Computed values

gamma-CuBr, under 1 GPa by DFT (PBEsol) -> calculated minimum direct band gap 0.472 eV; vs experimental value: CuBr (F-43m) at ambient pressure: band gap = 3.07 eV (1.6 K)
YRu2Ge2 in I4/mmm, on the lattice of CaRu2Ge2 by HSE06 hybrid DFT -> average DOS within approximately ±0.2 eV of the Fermi level 0.343 states/eV per atom
AgAuSn in I4mm by DFT (PBEsol) -> direction-averaged ω_p 6.961 eV, ab-plane unscreened plasma frequency 7.601 eV, intraband plasma energy for polarisation parallel to the c axis 5.462 eV, direction-averaged ρλ 11.97 10⁻¹⁶ Ω m², basal-plane ρλ 10.34 10⁻¹⁶ Ω m², c-axis resistivity–mean free path product 17.46 10⁻¹⁶ Ω m²
In3Ga4P6As in R3m by HSE06 hybrid DFT (remark: without LO-TO splitting) -> top zone-centre optical mode 385 cm^-1
V3TiC4 in Cmmm by MACE-MPA-0 (machine-learned potential) -> average volume per atom 9 A^3/atom
KMg2Cd2Bi3 in R-3m by TM -> average volume per atom 31 A^3/atom
ordered ScGa0.5Al1.5 in Pmm2 by DFT (PBEsol) -> average DOS within approximately ±0.2 eV of the Fermi level 0.374 states/eV per atom, Voigt–Reuss–Hill shear modulus 69.47 GPa, isotropic Young's modulus in the Voigt–Reuss–Hill (VRH) scheme 165.7 GPa, direction-averaged ω_p 4.440 eV, direction-averaged ρλ 15.99 10⁻¹⁶ Ω m², VRH Poisson's ratio 0.192
Mg2NaAlTe4 in I-42m by r2SCAN+D3(BJ) -> calculated energy gap 2.9 eV
Sn2Ge3S2Te3 in Cm, -0.5% uniaxial strain along [100] by DFT (PBEsol) (remark: without LO-TO splitting) -> top zone-centre optical mode 231 cm^-1
CdIn2SiN4 in I-42m by DFT-LDA -> calculated minimum direct band gap 1.121 eV
ScPtGa in P63/mmc, at the lattice parameters of TiPtGa by r2SCAN meta-GGA -> average nearest-neighbor distance 2.601 angstrom, Sc-site bond length averaged over the 14 nearest neighbours 2.859 angstrom
Ag2CuAsSe4 in I-4 by HSE06 hybrid DFT -> calculated energy gap 0.6 eV
Ga4BP4Sb in R3m, at 6 GPa by PET-OMAD-S (machine-learned potential) (remark: without LO-TO splitting) -> top zone-centre optical mode 593 cm^-1
GaAl2BP4 in Pmm2 by PBEsol+D3(BJ) -> average volume per atom 18 A^3/atom
KBaLaWO6 in F-43m by r2SCAN meta-GGA -> average volume per atom 16 A^3/atom
CsAlSi in P-6m2 by DFT (PBEsol) -> average volume per atom 32 A^3/atom
TiHf2S4Se2 in P-3m1 by rVV10 -> average volume per atom 23 A^3/atom
VSe4 in P4/mcc by SCAN -> average DOS within approximately ±0.2 eV of the Fermi level 0.309 states/eV per atom
CsSrInI6 in P312 by PET-OMAD-S (machine-learned potential) -> ΔH_f -1.3 eV per atom
TiPtHg in P4/nmm, on the lattice of TiPtAu by WC -> calculated energy gap 0.0 eV
ordered Ga1.5Al0.5NP in P3m1 by r2SCAN+rVV10 -> calculated energy gap 0.0 eV
zinc-blende CdTe in F-43m, at 1 GPa by HSE06 hybrid DFT -> calculated energy gap 1.6 eV; vs experimental value: CdTe (F-43m) at ambient pressure: band gap = 1.45 eV (298 K)
Ti4BN3 in R-3m by vdW-DF3-opt2 -> average volume per atom 10 A^3/atom
ordered PbGeP0.5As1.5 in C2, at the lattice parameters of Cd2Ge2PAs3 by DFT (PBEsol) -> lowest q = 0 optical phonon frequency ν_opt (minus sign if imaginary) 27.98 cm^-1
Ag2NiO2 in R-3m by DFT (PBEsol) (remark: without LO-TO splitting) -> top zone-centre optical mode 489 cm^-1
CsKAuP in Ama2 by r2SCAN meta-GGA -> calculated energy gap 1.3 eV
Zr2HfN3 in Immm by DFT (PBEsol) -> bulk modulus B_0 274 GPa
MnIr2 in Cmmm, +1.2% uniaxial strain along [010] by LDA (VWN) -> magnetization M 0.8 μ_B/atom
SrCu2O2 in I41/amd by DFT (PBEsol) (remark: without LO-TO splitting) -> top zone-centre optical mode 612 cm^-1
Mg2ZnCdTe4 in I-4 by MACE-MPA-0 (machine-learned potential) -> average volume per atom 34 A^3/atom
Ca3Al2Se6 in R3 by DFT (PBEsol) -> electron effective mass 0.27 m0
BaLa2Zn2 in Cmmm, on the lattice of BaCa2Zn2 by r2SCAN+SOC -> average DOS within approximately ±0.2 eV of the Fermi level 1.533 states/eV per atom